Task: estimate the DFT (LDA) result for In4Ga2P3As3 (P3m1).
Answer: mean atomic volume 24.5 Å³/atom

Q: What does DFT (r2SCAN) give for cubic In₄As₃Bi (P4̄3m, cubic)?
A: The mean atomic volume is 30.8 Å³/atom.

Task: estimate the BEEF-vdW result for Ni2MgSb (Fm-3m).
Answer: mean atomic volume 14.9 Å³/atom
Measurements on it find a volume of 13.84 Å³/atom (diffraction).

Task: estimate the DFT (PBEsol) result for La2GaNiO6 (R-3).
Answer: mean atomic volume 11.4 Å³/atom

Task: estimate the DFT (LDA) result for trigonal CdPbSeTe (P3m1, trigonal).
Answer: mean atomic volume 31.1 Å³/atom

Q: What does r²SCANh+SOC give for MgZn4Se4Te (Cm)?
A: The mean atomic volume is 24.5 Å³/atom.

Task: estimate the HSE12 result for Cu3Au-type NbIr₃ (at 2 GPa).
Answer: mean atomic volume 14.5 Å³/atom
In the lab, NbIr3 (Pm-3m) at ambient pressure shows a volume of 14.75 Å³/atom (diffraction).

Q: What does DFT (PBEsol) give for Pb3CdSe4 (R-3m)?
A: The mean atomic volume is 26.8 Å³/atom.

Task: estimate the optB88-vdW result for tetragonal Ir₂RhCu (P4mm, tetragonal).
Answer: mean atomic volume 13.9 Å³/atom

Q: What does HSE06+D3 give for trigonal TiP₂O₆F₂ (P3̄m1, trigonal) (-1.5% biaxial strain in the (0001) plane)?
A: The mean atomic volume is 12.8 Å³/atom.

Task: estimate the vdW-DF result for rock-salt YN (Fm-3m) (+0.5% biaxial strain in the (001) plane).
Answer: mean atomic volume 15.3 Å³/atom
Experimentally, unstrained YN (Fm-3m) has a volume of 14.50 Å³/atom (diffraction).

Q: What does HSEsol give for orthorhombic Ti₂NbAl₉ (Fmmm, orthorhombic)?
A: The mean atomic volume is 15.4 Å³/atom.